Calculated properties

formula & space group & case & measured & functional & calculated band gap [eV] \\
\hline
beta-gallium(II) sulfide & - & initialized in the P63/mmc phase & band gap = 2.59 eV (beta polytype, hexagonal, 77 K) & LDA & 1.40 \\
Ca$_{2}$PH & P3m1 & fixed Sr$_{2}$PH cell & - & PBEsol & 1.91 \\
SnHfSr$_{2}$O$_{6}$ & I4/m & -3% (001) biaxial strain, out-of-plane dimension fixed & - & PBE & 4.90 \\
ScCsCl$_{3}$ & P6$_{3}$/mmc & - & - & r2SCAN & 0.00 \\
wurtzite SiGe & - & - & Si0.5Ge0.5 (alloy, amorphous): optical gap = 1.43 eV (film, hydrogenated a-Si,Ge:H, about 50 at.% Ge, magnetron sputtered, Tauc plot) & B3LYP & 1.68 \\
Zr$_{2}$NbO$_{6}$ & I4/mmm & under biaxial strain of +3.6% in the (110) plane & - & LAK & 0.00 \\
NbLaSe$_{4}$ & I4$_{1}$/a & under biaxial strain of -3% in the (001) plane & - & HSE06@PBE & 1.77 \\
InVO$_{4}$ (indium vanadate) & I4$_{1}$/a & fixed LuVO$_{4}$ cell & - & PW91 & 1.53 \\
cubic barium titanate & Pm$\bar{3}$m & sheared by +1.8% between the [001] and [110] axes & unstrained BaTiO3 (Pm-3m): band gap = 3.41 eV (thermal gap from high-temperature equilibrium conductivity (above 600 C), conductivity minimum vs PO2) & HSE06 & 3.14 \\
Mo$_{4}$Ti$_{8}$CN$_{3}$ & P$\bar{3}$m1 & at a pressure of 16 GPa & - & PBE & 0.00 \\
FeNi & C2/m & under biaxial strain of -1.5% in the (100) plane & - & LDA & 0.00 \\
Ge8SSe7 & Pm & - & - & PBE0@PBE & 1.76 \\